Simulation summary

## Ca3S2Te (space group P-3m1)
r2SCAN results
cell volume per atom: 26.1 Å³/atom

## Hf5Cu (space group P4/mmm)
HSE06 results
calculated band gap: 0.00 eV

## MgCdHg4Te6 (space group #156)
MN15 results
calculated minimum direct band gap: 1.269 eV

## Na3Cl2Br (space group #164)
PBEsol results
formation energy: -1.80 eV per atom

## PtNi5 (space group #187), (0001) plane strained biaxially by -1.5%
MS-B86bl results
cell volume per atom: 11.5 Å³/atom

## Ti2SnN (space group #160)
PET-OMat-S (machine-learned potential) results
cell volume per atom: 14.5 Å³/atom

## VNbP2 (space group #26)
PET-MAD-S 1.6 (machine-learned potential) results
bulk modulus K: 136 GPa

## Ga5P2As3 (space group I-4m2), on the lattice of In5P2As3
PBE0 results
calculated band gap: 0.44 eV
expt.: unstrained GaAs0.6P0.4 (alloy, F-43m): band gap 1.91 eV (300 K)

## MgYPdGa (space group #216)
r2SCAN results
electronic density of states near the Fermi level (within about 0.2 eV): 0.468 states/eV per atom
average v_F: 6.696 10⁵ m/s
direction-averaged ω_p: 5.583 eV
bulk resistivity × MFP, directional mean: 11.35 10⁻¹⁶ Ω m²

## Cd2HgZnSe4 (space group #160)
Stillinger-Weber (force field) results
lowest zone-centre optic mode frequency (negative when imaginary): 39.93 cm⁻¹

## cubic KTaO3
r2SCAN+SOC results
calculated band gap: 2.48 eV
expt.: band gap 3.6 eV (n-type)

## Pt2NiGa (space group P4/mmm)
SCAN+rVV10 results
net magnetization: 0.23 μ_B/atom

## Mg3ZnAl3Ge2 (space group #189)
r2SCAN results
cell volume per atom: 17.9 Å³/atom

## GaIn3As4 (space group #10)
HSE06 results
electronic density of states near the Fermi level (within about 0.4 eV): 0.326 states/eV per atom
highest Γ-point phonon frequency of the simulation cell: 193.3 cm⁻¹

## FrNa2TaO4 (space group #121)
HSE06 results
calculated band gap: 4.85 eV

## Sr6ZrO8 (space group Fm-3m), +1.5% uniaxial strain along [111]
MACE-MPA-0 (machine-learned potential) results
E(ε) − E(0): 1.599 meV per atom
uniaxial stress (tension positive): 1.922 GPa